Task: estimate the PBEsol result for a neutral missing N atom (VN) (next to 2 Mo and 4 W) in MoNW (I-4m2, No. 119) (supercell of 30 atoms).
Answer: density of states within about 0.4 eV of the Fermi energy 0.570 states/eV per atom

Q: What does PBEsol give for the (010) surface of PdAuSn8 (C222) (5.8 Å film)?
A: The work function Φ is 4.2 eV.

Task: estimate the r2SCAN result for the (010) facet of Cu2Ni (Immm, No. 71) (t_film = 7.0 Å).
Answer: work function Φ 4.7 eV

Task: estimate the BLYP result for the (11-20) facet of N-phase NaNbO3 (t_film = 5.5 Å) (remark: doubtful: it includes the strain energy of another functional's geometry).
Answer: specific surface energy 0.7 J/m²

Task: estimate the PBE result for CoPtGeSi (P21).
Answer: calculated bandgap energy 0.0 eV

Experimentally, CCaFKO3 (P-6m2) has a volume of 14.34 Å³/atom (295 K, diffraction).
Q: What does PBE give for CCaFKO3 (P-6m2, No. 187)?
A: The mean atomic volume is 15 Å³/atom.

Experiment gives Mo (bcc, Im-3m) a mean surface energy of 2.2 J/m².
Task: estimate the revPBE result for the (110) surface of Mo (Im-3m) (13.4 Å film) (remark: doubtful: it includes the strain energy of another functional's geometry).
Answer: specific surface energy 2.7 J/m²

Q: What does mBJ give for defect chalcopyrite Ga2MnS4?
A: The max. atomic spin moment ms is 4.384 μ_B.

Task: estimate the PBE result for ordered TiSi0.5Sn0.5 (Pmn2_1, No. 31).
Answer: mean atomic volume 18 Å³/atom

Q: What does r2SCAN give for a neutral missing N atom (VN) (site 6 of 16) in GeN4Si2 (P1, No. 1) (supercell of 28 atoms)?
A: The total magnetic moment per cell is 1 μ_B and the max. atomic spin moment ms is 0.234 μ_B.

Q: What does PBEsol give for ordered InGa0.5Al0.5O3 (Cm, No. 8)?
A: The mean atomic volume is 11 Å³/atom.

Task: estimate the r2SCAN result for GeN4SiSn (Pm, No. 6).
Answer: ρ 5.066 g/cm3, nearest-neighbor distance averaged over all atoms 1.815 Å, lattice parameter a 8.066 Å, unit-cell parameter b 3.123 Å, lattice constant c 8.177 Å and interaxial angle β in the conventional cell 118.8 °

Q: What does PET-OMAD-S (machine-learned potential) give for a neutral missing Ga atom (VGa) in Al2Ga (C2/m, No. 12) (36-atom supercell, Ga-rich conditions)?
A: The defect formation enthalpy ΔHf is 0.4 eV.

Q: What does PBEsol give for the (0001) facet of hcp Cu (P6_3/mmc, No. 194) (t_film = 8.2 Å)?
A: The nearest-neighbor distance averaged over all atoms is 2.506 Å, the film thickness t from the outermost nuclear positions is 6.130 Å and the closest atom–atom distance is 2.506 Å.

Task: estimate the r2SCAN result for Al at the Si position (AlSi) in MgO4SiZn (Imma, No. 74) (1/8 substitution).
Answer: lattice parameter a 5.626 Å, unit-cell parameter b 5.755 Å, lattice constant c 8.487 Å, mean dopant–neighbour distance over the 6 closest atoms 1.939 Å and per-atom volume change ΔV/V0 0.262 %

Q: What does GFN1-xTB (tight binding) give for GeSi3 (R-3)?
A: The calculated bandgap energy is 0.0 eV.

Q: What does PBE give for ordered LiTa0.5Nb0.5O3 (R3, No. 146)?
A: The calculated bandgap energy is 3.6 eV.

Task: estimate the PBEsol result for the (111) facet of CoCu2 (Fm-3m, No. 225) (t_film = 12.8 Å) (remark: doubtful: the cells may differ in a second way, such as a distortion that only some of them made, so their differences needn't come from the stated change).
Answer: density of states within about 0.2 eV of the Fermi energy 1.158 states/eV per atom, spin polarization near EF -74.16 % and max. atomic spin moment ms 1.585 μ_B

Task: estimate the PBE result for Pd2SiGe (P21).
Answer: lattice parameter a 4.964 Å, unit-cell parameter b 4.722 Å, lattice constant c 5.419 Å, ρ 8.249 g/cm3, nearest-neighbor distance averaged over all atoms 2.501 Å and interaxial angle β in the conventional cell 96.36 °

Task: estimate the PBE result for the (010) surface of TiSiO4 (Cmmm) (12.7 Å film).
Answer: nearest-neighbor distance averaged over all atoms 1.816 Å, film thickness t from the outermost nuclear positions 12.06 Å and closest atom–atom distance 1.704 Å

Experiment gives InSe (P63/mmc) a = 4, c = 16.62 Å (powder, X-ray diffraction).
Task: estimate the PBE+D3(BJ) result for β-InSe.
Answer: lattice parameter a 4.034 Å and lattice constant c 16.76 Å

Task: estimate the MACE-MPA-0 (machine-learned potential) result for Cd3HgTe4 (P-43m).
Answer: ΔE_mix vs. F-43m CdTe and F-43m HgTe 0.915 meV atom⁻¹

Task: estimate the r2SCAN result for the (100) facet of O4TiW (I-4m2, No. 119) (t_film = 3.9 Å).
Answer: calculated bandgap energy 0.0 eV

As measured, Ni (Fm-3m) has a = 3.52 Å (fcc, 298 K) and a density of 8.9 g/cm³ (cubic, 293 K).
Task: estimate the PBE result for fcc Ni.
Answer: lattice parameter a 3.517 Å, ρ 8.962 g/cm3, nearest-neighbor distance averaged over all atoms 2.487 Å and average distance between Ni and its 12 nearest neighbours 2.487 Å